formula, symmetry, case, method, remark, result, observed
NaLi₂MoF₆, R3̄, -3% uniaxial strain parallel to [0001], optB88-vdW, -, highest spin moment of any atom 2.535 Bohr magnetons, -
MgLaNi2Bi2, P-3m1, -, DFT-PBEsol, -, mean atomic volume 21.0 Å³/atom, -
InGa4P5, Imm2, -, DFT-r2SCAN, -, m_e* 0.33 m_e, -
AgNCS, P2₁/m, -, HSE06+D3(BJ), -, mean atomic volume 18.2 Å³/atom, "AgNCS (C2/c): volume = 18.00 Å³/atom (293 K, diffraction)"
Ta₄Mo, P1̄, -, DFT-PBEsol, -, mean atomic volume 17.2 Å³/atom, -
Rh3Si2, C2/m, -, AM05, -, D(E) averaged from about 0.4 eV below to about 0.4 eV above E_F 0.253 states/eV per atom, -
K₂LiSb, F4̄3m, -, DD-RSH-CAM, -, calculated lowest direct band-gap energy E_dir 1.888 eV, -
InGa₃AsSb₃, P3m1, keeping the InGa₃PSb₃ lattice, PET-MAD-S 1.6 (machine-learned potential), without LO-TO splitting, highest optical phonon frequency at Γ 257 cm-1, -
dehydroxylated pyrophyllite (Al₂Si₄O₁₁), -, +0.75% uniaxial strain parallel to [010], HSE06+D3(BJ), -, lowest optical phonon frequency at Γ (imaginary shown as negative) 86.78 cm-1, -
Sn₃Se₄Te₂, P3̄m1, -, DFT (LDA), doubtful: it relaxed to a cell whose proportions differ from the given one's by over 8%, heat of formation -0.25 eV per atom, -
GaN, Cmc21, -, DFT-r2SCAN, -, bulk modulus B_0 195 GPa, "GaN (wurtzite, P63mc): bulk modulus = 207 GPa (single crystal, X-ray diffraction)"
4H-ZnS, -, -1% uniaxial strain parallel to [0001], DFT-HSE06, -, mean transverse strain ε_trans 0.296 %, -